Simulation summary

## rhombohedral InGaNAs (R3m, rhombohedral)
DFT-r2SCAN results
volume per atom: 19.1 Å³/atom

## triclinic Rb₂LuGaBrCl₅ (P1, triclinic)
DFT-PBEsol results
volume per atom: 31.1 Å³/atom

## tetragonal Ti₂PdFeZn₂In₂ (P-4m2, tetragonal)
DFT (LDA) results
volume per atom: 14.8 Å³/atom

## γ-WO₃, +3% uniaxial deformation along [010]
DFT-HSE06 results
volume per atom: 13.9 Å³/atom
observed: unstrained WO3 (P21/c): volume = 13.22 Å³/atom (diffraction)

## ThSi2-type YSi₂, biaxial ε∥ = +0.5%, (001) plane
DFT-PBEsol results
volume per atom: 18.8 Å³/atom
observed: unstrained YSi2 (P6/mmm): volume = 17.53 Å³/atom (diffraction)

## orthorhombic Ca₄Au₄Bi₃As (Imm2, orthorhombic)
vdW-DF3-opt2 results
volume per atom: 25.2 Å³/atom

## rhombohedral Mg₂ScAl₃O₈ (R-3m, rhombohedral)
DFT-r2SCAN results
volume per atom: 10.1 Å³/atom

## tetragonal MgIn₂GeN₄ (I-42m, tetragonal)
MS1 results
volume per atom: 13.7 Å³/atom